Simulation summary

Cd3GeO (space group Pm-3m); r²SCAN; average volume per atom: 19.0 Å^3/atom
C16H14IN3Se2 (space group P1, triclinic); r²SCAN+rVV10; average volume per atom: 11.6 Å^3/atom
TiV2AlC2 (space group P63/mmc); MS1; average volume per atom: 11.4 Å^3/atom
Ag2InBi3 (space group Amm2, orthorhombic), +1.5% biaxial strain in the (001) plane; PET-OMat-S (machine-learned potential) (remark: doubtful: it relaxed to a cell whose proportions differ from the given one's by over 8%); average volume per atom: 27.8 Å^3/atom
C3H12AlN (space group R3m); rVV10; average volume per atom: 9.2 Å^3/atom
C16H10ZnN4O2 (space group P-1, triclinic), -1.2% uniaxial strain along [100]; SevenNet-l3i5+D3(BJ) (machine-learned potential); average volume per atom: 9.3 Å^3/atom
ordered Mg0.2Cd0.4Hg0.4Te (space group Imm2, orthorhombic), +4.5% biaxial strain in the (001) plane; r²SCAN; average volume per atom: 35.8 Å^3/atom
Ti4VN4 (space group I4/m, tetragonal); r²SCAN+rVV10; average volume per atom: 10.1 Å^3/atom
SrIrIn (space group Pnma, orthorhombic); r²SCAN+rVV10; average volume per atom: 23.4 Å^3/atom
Pb2SnNbO6 (space group P4/mmm, tetragonal); GGA-PBEsol; average volume per atom: 13.5 Å^3/atom
Al3Cu4 (space group I4/mmm, tetragonal), -1% uniaxial strain along [001]; SevenNet-0 (machine-learned potential); average volume per atom: 13.1 Å^3/atom
PZO (PbZrO3) (space group Amm2, orthorhombic); optB88-vdW; average volume per atom: 14.8 Å^3/atom; vs experiment: volume 14.36 Å³/atom (diffraction)